- B2 RuSc: GGA-PBE cell volume per atom 16.6 Å3/atom [measured: volume = 16.43 Å³/atom (diffraction)]
- fct FePt, under 3 GPa: GGA-PBEsol cell volume per atom 13.4 Å3/atom [measured: FePt (P4/mmm) at ambient pressure: volume = 13.70 Å³/atom (diffraction)]